CuAu-ordered Ga2AsP in P-4m2 / PET-OMAD-S (machine-learned potential) / shear modulus (Hill average) 40.87 GPa / Young's modulus (Hill average) 103.0 GPa / energy of mixing from GaP and GaAs in the F-43m structure 6.080 meV/atom / Poisson's ratio (Hill average) 0.260 / longitudinal speed of sound in a polycrystal 5.139 km/s / transverse speed of sound in a polycrystal 2.928 km/s
BaSc2B2O7 in R32 / DFT (PBE) / shear modulus (Hill average) 16.73 GPa / Young's modulus (Hill average) 46.42 GPa / elastic constant C11 108.9 GPa / elastic constant C12 48.64 GPa / elastic constant C13 52.49 GPa / elastic constant C33 94.80 GPa
rock-salt LiCl in Fm-3m / PET-MAD-S 1.6 (machine-learned potential) / shear modulus (Hill average) 22.96 GPa / Young's modulus (Hill average) 56.57 GPa / elastic constant C11 61.71 GPa / elastic constant C12 21.91 GPa / elastic constant C44 25.26 GPa / Poisson's ratio (Hill average) 0.232 [experimental value: shear modulus = 19.3 GPa, Young's modulus = 47.97 GPa (NaCl structure, polycrystal, 298 K, Voigt-Reuss-Hill average of single-crystal constants, from single-crystal elastic constants), C11 = 49.27 GPa (single crystal, 295 K), C12 = 23.1 GPa (single crystal, 295 K), C44 = 24.95 GPa (B1, single crystal, 298 K, adiabatic), Poisson's ratio = 0.245 (298 K)]
SnSiO4 in C2 / MACE-MPA-0 (machine-learned potential) / shear modulus (Hill average) 15.86 GPa / Young's modulus (Hill average) 38.12 GPa
diamond cubic Si in Fd-3m / DFT (r2SCAN) / shear modulus (Hill average) 68.22 GPa / Young's modulus (Hill average) 165.6 GPa / elastic constant C11 167.1 GPa / elastic constant C12 61.17 GPa / elastic constant C44 80.82 GPa / Poisson's ratio (Hill average) 0.214 [experimental value: shear modulus = 66.5 GPa, Young's modulus = 160 GPa (roughly), C11 = 165.64 GPa (diamond, single crystal), C12 = 63.9 GPa (diamond, single crystal, pure), C44 = 79.59 GPa (diamond cubic, single crystal), Poisson's ratio = 0.27 (diamond, single crystal, 300 K)]
GaAl2N3 in Cmc21 / DFT (r2SCAN) / shear modulus (Hill average) 125.8 GPa / Young's modulus (Hill average) 313.7 GPa / Poisson's ratio (Hill average) 0.247 / Vickers hardness (empirical estimate) 19.00 GPa / longitudinal speed of sound in a polycrystal 9.356 km/s / transverse speed of sound in a polycrystal 5.425 km/s
SnC3Si8 in Cm / PET-OMAD-S (machine-learned potential) / shear modulus (Hill average) 77.81 GPa / Young's modulus (Hill average) 193.2 GPa / highest zone-centre vibration of the computed cell 796.5 cm⁻¹ / energy of mixing from SnSi2 and CSi2 in the Cm structure -31.11 meV/atom / Poisson's ratio (Hill average) 0.241 / Vickers hardness (empirical estimate) 11.75 GPa
Ti2Co3Ga in P63/mmc / SevenNet-0 (machine-learned potential) / shear modulus (Hill average) 41.64 GPa / Young's modulus (Hill average) 116.3 GPa / elastic constant C11 270.4 GPa / elastic constant C12 147.4 GPa / elastic constant C13 142.8 GPa / elastic constant C33 277.0 GPa
anatase TiO2 / MACE-MPA-0 (machine-learned potential) / shear modulus (Hill average) 55.69 GPa / Young's modulus (Hill average) 151.1 GPa / elastic constant C11 287.4 GPa / elastic constant C12 160.2 GPa / elastic constant C13 137.1 GPa / elastic constant C33 190.8 GPa [experimental value: TiO2 (tetragonal): shear modulus = 113 GPa (polycrystal, 293 K), Young's modulus = 283 GPa]
InGaSc2O6 in R3 / MACE-MPA-0 (machine-learned potential) / shear modulus (Hill average) 70.91 GPa / Young's modulus (Hill average) 185.6 GPa / elastic constant C11 281.5 GPa / elastic constant C12 132.1 GPa / elastic constant C13 101.1 GPa / elastic constant C33 237.8 GPa
InGa2AlSb3As in Cm / DFT (PBE) (remark: doubtful) / shear modulus (Hill average) 25.80 GPa / Young's modulus (Hill average) 65.07 GPa / Poisson's ratio (Hill average) 0.261 / Vickers hardness (empirical estimate) 3.895 GPa / longitudinal speed of sound in a polycrystal 3.999 km/s / transverse speed of sound in a polycrystal 2.274 km/s
Ag3In2BiO6 in C2/m / r2SCAN+rVV10 / shear modulus (Hill average) 25.66 GPa / Young's modulus (Hill average) 71.87 GPa / Poisson's ratio (Hill average) 0.401 / longitudinal speed of sound in a polycrystal 4.514 km/s / transverse speed of sound in a polycrystal 1.838 km/s / elastic Debye temperature 247.8 K